Calculated properties

| Crystal | Symmetry | System | Theory | Remark | Result | experiment |
|---|---|---|---|---|---|---|
| Cu₂Ag₅ intermetallic | C2/m, monoclinic | - | r2SCAN meta-GGA | - | average DOS within approximately ±0.2 eV of the Fermi level 0.268 states/eV per atom | - |
| D03 Fe₃Ge | - | +2.4% [111] uniaxial strain, lateral dimensions fixed | r2SCAN+rVV10 | - | average DOS within approximately ±0.2 eV of the Fermi level 0.815 states/eV per atom; mean Fermi velocity ⟨vF⟩ 3.429 10⁵ m/s; spin polarization near the Fermi level -53.45 %; maximum atom-resolved spin moment 2.720 μ_B; strain-induced change in total energy 5.733 meV atom⁻¹; stress along the uniaxial loading direction (positive for tension) 6.166 GPa | unstrained Fe3Ge (Pm-3m): ordered moment = 2.2 μB (for Fe, by magnetisation measurements) |
| V₄NbSi₄ (vanadium niobium silicide) | I4/m, tetragonal | - | DFT-LDA | - | average DOS within approximately ±0.2 eV of the Fermi level 0.886 states/eV per atom | - |
| kotulskite (palladium monotelluride) | - | ε_[1-100] = +2.4%, uniaxial | r2SCAN meta-GGA | - | average DOS within approximately ±0.2 eV of the Fermi level 0.505 states/eV per atom; strain-induced change in total energy 1.904 meV atom⁻¹; stress along the uniaxial loading direction (positive for tension) 1.216 GPa | - |
| V3Ru | Pm-3n | - | LAK | doubtful: the average over energy may be far from the value at the Fermi level itself, and can even change the other way | average DOS within approximately ±0.2 eV of the Fermi level 0.790 states/eV per atom | - |
| ScPdAuSn intermetallic | F-43m, cubic | - | r2SCAN meta-GGA | - | average DOS within approximately ±0.2 eV of the Fermi level 0.380 states/eV per atom; mean Fermi velocity ⟨vF⟩ 6.778 10⁵ m/s; ħω_p (directional average) 5.126 eV; direction-averaged ρλ 13.38 10⁻¹⁶ Ω m² | - |
| Nb₄Ru₂Mo₃ intermetallic | P-3m1, trigonal | - | mBEEF | - | average DOS within approximately ±0.2 eV of the Fermi level 0.601 states/eV per atom | - |
| Pd₂AgZn₆ intermetallic | P-62m, hexagonal | - | GGA-PBEsol | - | average DOS within approximately ±0.2 eV of the Fermi level 0.276 states/eV per atom | - |
| Ti₂V₂Ir intermetallic | I4/mmm, tetragonal | - | r2SCAN meta-GGA | - | average DOS within approximately ±0.2 eV of the Fermi level 0.954 states/eV per atom; ħω_p (directional average) 4.258 eV; ħω_p,ab 4.859 eV; Drude plasma frequency for light polarized along c 2.678 eV; direction-averaged ρλ 9.094 10⁻¹⁶ Ω m²; ρλ perpendicular to the c-axis 6.952 10⁻¹⁶ Ω m² | - |
| Sc₆In₂O (scandium indium oxide) | Fm-3m, cubic | - | GGA-PBEsol | - | average DOS within approximately ±0.2 eV of the Fermi level 1.025 states/eV per atom; arithmetic mean of the Voigt and Reuss shear moduli 46.55 GPa; Young's modulus (Voigt–Reuss–Hill average) 117.6 GPa; C11 127.1 GPa; C12 60.29 GPa; C44 58.17 GPa | - |
| Sr₂Au₂ZnSi₅ (strontium gold zinc silicide) | Amm2, orthorhombic | +1% [100] uniaxial strain, lateral dimensions fixed | DFT-LDA | - | average DOS within approximately ±0.2 eV of the Fermi level 0.356 states/eV per atom; strain-induced change in total energy 0.661 meV atom⁻¹; stress along the uniaxial loading direction (positive for tension) 1.169 GPa | - |
| Ta₄MoPd intermetallic | P4/mmm, tetragonal | - | r2SCAN meta-GGA | - | average DOS within approximately ±0.2 eV of the Fermi level 0.859 states/eV per atom; ħω_p (directional average) 4.763 eV; ħω_p,ab 5.014 eV; Drude plasma frequency for light polarized along c 4.214 eV; direction-averaged ρλ 10.20 10⁻¹⁶ Ω m²; ρλ perpendicular to the c-axis 9.538 10⁻¹⁶ Ω m² | - |